Calculated properties

Q: What does GGA-PBEsol give for TaNbSb2O10 (Pm) (+0.75% biaxial strain in the (100) plane)?
A: The distance from O to its farthest first-shell neighbor is 2.228 Å and the strain component in the direction normal to (100) is -0.454 %.

Task: estimate the PBE+D4 result for Au2BiSbSe4 (Cc).
Answer: harmonic mean of the directional hole effective masses 1.522 m₀

Q: What does PBE+U give for Cu2CoO3 (P2_1/m)?
A: The volume per atom is 10.6 Å^3/atom.
In the lab, Cu2CoO3 (Pmmn) shows a volume of 9.98 Å³/atom (diffraction).

Q: What does r²SCAN+rVV10 give for BaSrZr2O6 (P4/mmm) (-4.5% biaxial strain in the (001) plane) (remark: doubtful)?
A: The harmonic mean of the directional hole effective masses is 1.202 m₀.

Task: estimate the GGA-PBEsol result for a nanosheet of SnSc2Se4 (remark: doubtful: it includes the strain energy of another functional's geometry).
Answer: formation energy from the elements -1.27 eV atom⁻¹

Q: What does SevenNet-0 (machine-learned potential) give for cubic strontium hafnate?
A: The isotropic shear modulus μ (Hill approximation) is 96.44 GPa, the Young's modulus (Voigt–Reuss–Hill average) is 242.8 GPa, the elastic stiffness coefficient c11 is 337.0 GPa, the elastic stiffness coefficient c12 is 83.20 GPa, the elastic stiffness coefficient c44 is 80.17 GPa and the Voigt-Reuss-Hill Poisson ratio ν_VRH is 0.259.
Experimentally, SrHfO3 (orthorhombic perovskite, Pnma) has a shear modulus of 87.9 GPa (ceramic, 298 K, 91% dense, ultrasonic pulse-echo) and a Young's modulus of 220 GPa (ceramic, 298 K, 91% dense, ultrasonic pulse-echo).

Q: What does LDA give for K2S2O4ClF (Pm) (remark: doubtful: it relaxed to a cell whose proportions differ from the given one's by over 8%)?
A: The harmonic mean of the directional hole effective masses is 0.525 m₀.

Q: What does MACE-MPA-0 (machine-learned potential) give for 2H-gallium(III) phosphide?
A: The isotropic shear modulus μ (Hill approximation) is 42.13 GPa, the Young's modulus (Voigt–Reuss–Hill average) is 107.7 GPa, the total energy per atom referenced to the zinc-blende (B3) structure is 8.04 meV atom⁻¹, the Voigt-Reuss-Hill Poisson ratio ν_VRH is 0.278, the Vickers hardness (empirical model) is 6.362 GPa and the longitudinal sound speed in the polycrystalline material is 5.870 km s⁻¹.
In the lab, GaP (F-43m) shows a shear modulus of 56.5 GPa, a Young's modulus of 139 GPa (polycrystal, 298 K), a Poisson's ratio of 0.305 (298 K) and a longitudinal speed of sound of 6.32 km/s (298 K). In the lab, GaP (sphalerite, F-43m) shows a Vickers hardness of 940 kgf/mm² (50 g load, square pyramid).

Task: estimate the r²SCAN result for Hf3NbO8 (P-4m2) (+2% biaxial strain in the (001) plane) (remark: doubtful: it includes the strain energy of another functional's geometry).
Answer: strain-induced change in total energy 27.84 meV atom⁻¹

Q: What does GGA-PBEsol give for AuAg2 (Fm-3m) (remark: doubtful)?
A: The electronic density of states near the Fermi level (within about 0.2 eV) is 0.239 states/eV per atom.

Task: estimate the GGA-PBEsol result for SnWO5 (Pmc2_1) (+1% biaxial strain in the (100) plane).
Answer: lattice parameter a 3.548 Å, b-axis lattice constant 5.238 Å, lattice parameter c 12.68 Å, theoretical density 5.394 g/cc, ⟨dNN⟩ 1.861 Å and distance from O to its farthest first-shell neighbor 2.031 Å

Q: What does PET-OMat-S (machine-learned potential) give for Rh4CoAl3 (P3m1)?
A: The isotropic shear modulus μ (Hill approximation) is 88.40 GPa, the Young's modulus (Voigt–Reuss–Hill average) is 227.1 GPa, the elastic stiffness coefficient c11 is 287.8 GPa, the elastic stiffness coefficient c12 is 99.80 GPa, the elastic stiffness coefficient c13 is 113.7 GPa and the elastic stiffness coefficient c33 is 363.7 GPa.

Q: What does PET-OMat-S (machine-learned potential) give for TaSnS8 (P422)?
A: The volume per atom is 22.3 Å^3/atom.

Task: estimate the PET-OMAD-S (machine-learned potential) result for Cd3HgSTe3 (Pm).
Answer: formation energy from the elements -0.33 eV atom⁻¹

Task: estimate the GGA-PBEsol result for Ba3Au2 (R-3) (+2% biaxial strain in the (0001) plane, other dimensions held).
Answer: electronic density of states near the Fermi level (within about 0.4 eV) 0.852 states/eV per atom and mean in-plane stress σ∥ (positive = tensile) 0.727 GPa

Q: What does SevenNet-0+D3(BJ) (machine-learned potential) give for La2LuAlO6 (R-3)?
A: The lowest optical phonon frequency at Γ (imaginary shown as negative) is 67.75 cm^-1.

Q: What does r²SCAN+D3(BJ) give for GeSSe (P2_1/m)?
A: The average Ge-site bond length (6 nearest neighbors) is 2.478 Å.

Q: What does rev-vdW-DF2 give for SnGeS2 (P1)?
A: The volume per atom is 22.8 Å^3/atom.

Task: estimate the PET-MAD-S 1.6 (machine-learned potential) result for Ni2PI (Cm).
Answer: volume per atom 17.6 Å^3/atom

Q: What does AM05 give for cubic Laves phase HfZn2?
A: The electronic density of states near the Fermi level (within about 0.2 eV) is 1.140 states/eV per atom.

Task: estimate the r²SCAN result for cubic sodium tetraselenophosphate (I-43m).
Answer: volume per atom 24.4 Å^3/atom

Q: What does GGA-PBEsol give for a nanosheet of AgBiCl4?
A: The CBM depth below vacuum is 4.58 eV.

Task: estimate the GGA-PBEsol result for Pb2Sb2Te5 (Cm).
Answer: theoretical density 7.114 g/cc, ⟨dNN⟩ 2.997 Å, lattice parameter a 13.87 Å, b-axis lattice constant 6.236 Å, lattice parameter c 9.796 Å and conventional-cell β 134.4 degrees

Task: estimate the HSE06@PBE result for MgAl2O4 spinel (Fd-3m).
Answer: calculated direct gap Eg,dir 7.078 eV

Task: estimate the GGA-PBEsol result for Hf2GeTiO8 (C222).
Answer: calculated direct gap Eg,dir 3.031 eV

Q: What does LAK give for In5NAs4 (Cm)?
A: The calculated band gap Eg is 0.00 eV.

Q: What does LDA give for rock-salt zirconium mononitride (Fm-3m)?
A: The volume per atom is 11.7 Å^3/atom.
When it is measured, the volume is 11.99 Å³/atom (diffraction).

Task: estimate the GGA-PBE result for MnGeO3 (R3c) (-2.4% biaxial strain in the (0001) plane).
Answer: magnetization M 0.00 Bohr magnetons per atom

Q: What does GGA-PBE give for GeSi3 (P3m1) (+1.2% biaxial strain in the (0001) plane) (remark: doubtful)?
A: The electron effective mass is 0.28 m₀.

Task: estimate the EAM (force field) result for FePdCo2 (P4/mmm) (remark: without LO-TO splitting).
Answer: highest Γ-point phonon frequency 268 cm^-1

Q: What does PET-MAD-S 1.6 (machine-learned potential) give for layered LiTiO2 (+0.8% uniaxial strain along [1-100])?
A: The volume per atom is 9.0 Å^3/atom.

Q: What does GGA-PBE give for ThCr2Si2-type PrCo2Si2 (I4/mmm) (-0.8% biaxial strain in the (001) plane)?
A: The electronic density of states near the Fermi level (within about 0.2 eV) is 1.438 states/eV per atom, the maximum spin magnetic moment on a single atom is 1.840 Bohr magnetons and the mean in-plane stress σ∥ (positive = tensile) is -1.863 GPa.